tetragonal Ca₂AgInTe₄ [I4̄2m] / PBEsol (remark: without LO-TO splitting) / top zone-centre optical mode 202 cm^-1
tetragonal Ag₂BiGaS₄ [I4̄] / r2SCAN / volumetric mass density 5.225 g/cm^3 / average nearest-neighbor distance 2.411 angstrom / a 5.851 angstrom / length of lattice vector c 11.56 angstrom / average S-site bond length (4 nearest neighbors) 2.532 angstrom
tetragonal CaYIr₂ [P4/mmm] / PBEsol / lowest zone-center optical phonon frequency (negative if imaginary) 99.54 cm^-1
Cd2Zn3Se3Te2 [R3m], +1% biaxial strain in the (11-20) plane, other dimensions held / Stillinger-Weber (force field) (remark: without LO-TO splitting) / top zone-centre optical mode 306 cm^-1
Ag2Bi2O2SSe [P4mm] / rVV10 / lowest zone-center optical phonon frequency (negative if imaginary) 11.62 cm^-1
monoclinic MgCd₂ZnO₄ [Pm] / rMS-RPBEl / directional harmonic mean hole mass ⟨1/m_h*⟩⁻¹ 0.526 m0
rhombohedral Hg₄SSe₂Te [R3m], on the lattice of Cd4SSe2Te / PBEsol (remark: without LO-TO splitting) / top zone-centre optical mode 255 cm^-1
rhombohedral CaCu [R3̄m] / rSCAN / density of states N(E) averaged over approximately E_F ± 0.2 eV 0.560 states/eV per atom
hexagonal LiO [P6̄2m], at 6 GPa / r2SCAN / cell volume per atom 8 Å³ per atom; vs measured: LiO (P63/mmc) at ambient pressure: volume 8.47 Å³/atom (diffraction)
Nb2CoSi2 [Immm] / r2SCAN / volumetric mass density 7.127 g/cm^3 / average nearest-neighbor distance 2.403 angstrom / a 3.590 angstrom / unit-cell edge length b 5.023 angstrom / length of lattice vector c 7.776 angstrom / average Co-site bond length (4 nearest neighbors) 2.230 angstrom
monoclinic Sn₃S₂Se₄ [Cm], +1.5% biaxial strain in the (001) plane / DD-r2SCANH / theoretical smallest direct gap 1.733 eV
trigonal SnGe₅ [P3m1], at 3 GPa / GFN1-xTB (tight binding) / cell volume per atom 25 Å³ per atom
orthorhombic La₂MnCoSi₆ [Amm2] / HSE06 / aggregate compressional wave velocity V_P 6.263 km/s / aggregate shear-wave velocity V_S 3.649 km/s / Debye temperature Θ_D from the average sound velocity 470.3 K
trigonal ordered Sn₀.₁₂₅Ge₀.₂₅Si₀.₆₂₅ [P3m1] / SCAN (remark: doubtful: it includes the strain energy of another functional's geometry) / E_f 0.1 eV per atom
monoclinic VSeBr [P2₁/m], at 6 GPa / LDA / maximum site-projected spin moment 2.209 μ_B
tetragonal Ga₄N₃P [I4̄2m] / PBEsol on HSE06 bands + spin-orbit coupling / directionally averaged electron mobility at room temperature 1966 cm²/Vs / μ_e,ab (300 K) 1847 cm²/Vs / electron mobility parallel to c at room temperature 2202 cm²/Vs
tetragonal Zr₂N₂O [I4/mmm] / r2SCAN (remark: doubtful) / CBM effective mass 0.37 m0
cubic KSrRhH₆ [F4̄3m] / PET-OMAD-S (machine-learned potential) (remark: without LO-TO splitting) / top zone-centre optical mode 1885 cm^-1
cubic NbCoCuAl [F4̄3m] / r2SCAN / ν_VRH 0.360 / aggregate compressional wave velocity V_P 6.007 km/s / aggregate shear-wave velocity V_S 2.809 km/s / Debye temperature Θ_D from the average sound velocity 397.6 K
Nb2ZrTiS4Se4 [C2/m] / r2SCAN+D3(BJ) / average Nb-site bond length (6 nearest neighbors) 2.520 angstrom
monoclinic Ga₃AlNAs₃ [Pm], +1% biaxial strain in the (001) plane / HSE06 / E_strained − E_unstrained 1.752 meV/atom / average in-plane stress (tensile positive) 1.655 GPa
trigonal BeCdHgS₃ [P3m1] / PBEsol / CBM effective mass 0.13 m0
tetragonal Pb₂ClF₅ [I4mm] / SCAN0 / theoretical smallest direct gap 5.117 eV
Li3TaSSe3 [R3m] / HSE06 (remark: doubtful: it includes the strain energy of another functional's geometry) / E_f -1.2 eV per atom